First-principles data

Formula & Space group & Case & measured & Theory & Remark & Result \\
\hline
Hf5ZrS3 & R3 & - & - & DFT-r2SCAN & - & C33 217.8 GPa; C44 97.10 GPa; polycrystalline Poisson's ratio ν (Hill average) 0.295; polycrystalline longitudinal elastic wave velocity vl 4.671 km/s; polycrystalline shear wave velocity 2.518 km/s; ΘD (elastic) 311.1 K \\
Ca8Rh & Fm-3m & - & - & DFT (LDA) & - & cell volume per atom 35 Å^3/atom \\
BiCd2GeP3Si & P1, triclinic & - & - & DFT-HSE06 & - & enthalpy of formation -0.1 eV/atom \\
LaNbP2 & R-3m & on the lattice of LaHfP2 & - & DFT-PBEsol & - & bulk elastic modulus 94 GPa \\
Br6NO2P & C2/m, monoclinic & - & - & r2SCAN+D3(BJ) & doubtful: it includes the strain energy of another functional's geometry & enthalpy of formation -0.2 eV/atom \\
pyrite-type F2Pd & - & - & - & DFT-HSE06 & - & average DOS within approximately ±0.4 eV of the Fermi level 0.538 states/eV per atom \\
RuPb2 & P4/mmm & - & - & MACE-MPA-0 (machine-learned potential) & - & bulk elastic modulus 55 GPa \\
Mo2NbW & Fm-3m, cubic & on the lattice of NbWCr2 & - & DFT-PBEsol & doubtful & average Fermi velocity 7.410 10⁵ m/s \\
Tl4Bi3Sb & I4/mmm & - & - & DFT-HSE06 & - & bulk elastic modulus 34 GPa \\
MgS5Se3Zn7 & P3m1, trigonal & - & - & SevenNet-0 (machine-learned potential) & - & enthalpy of formation -0.8 eV/atom \\
PX-phase O3PbTi & - & - & volume 14.65 Å³/atom (293 K, diffraction) & MACE-MPA-0 (machine-learned potential) & - & cell volume per atom 15 Å^3/atom \\
Al4GaRhSc & P4/mmm, tetragonal & - & - & DFT-HSE06 & - & theoretical band gap Eg 0.0 eV \\
Be2Hf & P6/mmm, hexagonal & +1.5% uniaxial strain along [11-20] & - & DFT-HSE06 & - & cell volume per atom 13 Å^3/atom \\
Hf2MoSe8Zr & C2/m, monoclinic & - & - & rev-vdW-DF2 & - & ⟨dNN⟩ (Mo site, 6-fold coordination) 2.598 Å \\
PbSnO3 & I4/mcm & -1.5% biaxial strain in the (001) plane & unstrained PbSnO3 (Fd-3m): volume 15.39 Å³/atom (diffraction) & DFT-HSE06 & - & cell volume per atom 13 Å^3/atom \\
LiTe2Yb & R-3m, rhombohedral & - & - & DFT-PBEsol & - & total (electronic + ionic) dielectric constant 20 \\
H8NC3Cl & P21/c & +2.4% uniaxial strain along [010] & - & DFT-r2SCAN & - & distance from hydrogen to the furthest atom in its first coordination sphere 1.096 Å \\
Cs3H3MoO3 & R3, rhombohedral & +1% uniaxial strain along [1-100] & - & DFT-HSE06 & - & theoretical band gap Eg 4.1 eV \\
CaO6Pb2Zr & F-43m, cubic & - & - & DFT-HSE06 & - & lowest photon energy hν with α ≥ 10 μm⁻¹ 4.911 eV; 589 nm reflectivity 13.61 %; n at 589 nm 2.169; imaginary refractive index (589 nm) 0.000; n at 193 nm 2.259; imaginary refractive index (193 nm) 1.310 \\
Te4TiZr & Cmc21, orthorhombic & at 1.5 GPa & - & rev-vdW-DF2 & - & cell volume per atom 27 Å^3/atom \\
Al3Co3Cu & R3m, rhombohedral & - & - & SevenNet-0 (machine-learned potential) & - & VRH shear modulus G 49.74 GPa; Young's modulus E in the Hill approximation 132.2 GPa; C11 194.4 GPa; C12 99.01 GPa; C13 78.55 GPa; C33 260.3 GPa \\
Br2C18F10N2S2 & P21/c, monoclinic & at 2 GPa & - & HSE06+D3 & - & theoretical band gap Eg 2.9 eV \\
CGe2Pb3 & P-4m2, tetragonal & - & - & PBEsol+D3(BJ) & - & average DOS within approximately ±0.4 eV of the Fermi level 0.271 states/eV per atom \\
Cs2F5NaNbO & I4mm, tetragonal & +1% uniaxial strain along [110] & - & DFT (LDA) & - & average DOS within approximately ±0.2 eV of the Fermi level 0.542 states/eV per atom \\